Computed values

Pb7O4(BO3)Br3 in C2/c (on the r2SCAN structure) was studied in LC-ωPBE, where its calculated bandgap equals 7.4 eV. Measurements on AgF (Fm-3m) find a band gap of 2.8 eV (4.8 K). Within HSE06+D3, NaCl-type silver fluoride is found to have a calculated bandgap of 1.4 eV. α-CoI2 in P-3m1 (on the r2SCAN+U+rVV10 structure) was studied in G0W0@HSE06, where its calculated bandgap equals 3.6 eV. Experimentally, CdSe (P63mc) has a band gap of 1.8 eV (295 K). hexagonal cadmium selenide (based on the r²SCAN-rVV10 crystal structure) was studied in hybrid DFT (HSE06), where its calculated bandgap equals 1.6 eV. beryllium iodide (BeI₂) in I4₁/acd was studied in B3LYP (remark: it relaxed far from the starting structure), where its calculated bandgap equals 5.6 eV. Within hybrid DFT (HSE06), Ba₆Al₄(B₆O₁₃)(B₆O₁₄)(BO₃)₂ in P-1 is found to have a calculated bandgap of 6.2 eV. When KF (Fm-3m) is measured, the band gap is 11.0 eV (NaCl structure, approximate value). Within hybrid DFT (HSE06), KF in Fm-3m (on the r2SCAN structure) is found to have a calculated bandgap of 8.3 eV. In experiments on BaSnO3 (Pm-3m), the band gap is 2.95 eV (cubic perovskite, single crystal, optical transmission). cubic barium stannate in Pm-3m (r2SCAN-optimized structure) was studied in G0W0@r2SCAN, where its calculated bandgap equals 3.0 eV.